DFT results

Task: estimate the PBE result for LuTaRu2 [Fm-3m, cubic].
Answer: volume 17.0 Å³/atom

Q: What does r²SCAN give for MgHfN2 [I4_1/amd, tetragonal]?
A: The calculated band gap is 1.19 eV.

Q: What does PBE give for Sc5Sn3 [P6_3/mcm, hexagonal]?
A: The volume is 23.6 Å³/atom.
Experimentally, it has a volume of 22.85 Å³/atom (diffraction).

Task: estimate the r2SCAN+rVV10 result for Na2PtI6 [P-31m, trigonal].
Answer: net moment 0.00 μB/atom

Task: estimate the r²SCAN result for B5C2 [C2, monoclinic].
Answer: energy of formation -0.06 eV/atom

Q: What does r²SCAN give for Sr2MnIrO6 [Cmc21]?
A: The volume is 12.4 Å³/atom.

Q: What does r²SCAN give for CaBeSiO4 [Cc, monoclinic]?
A: The net moment is 0.00 μB/atom.

Q: What does r2SCAN+U give for CoF [P1, triclinic]?
A: The largest atomic moment is 2.40 μB, the magnetisation is 0.00 T and the lead of parallel spins over the best other order is -2 meV per magnetic atom.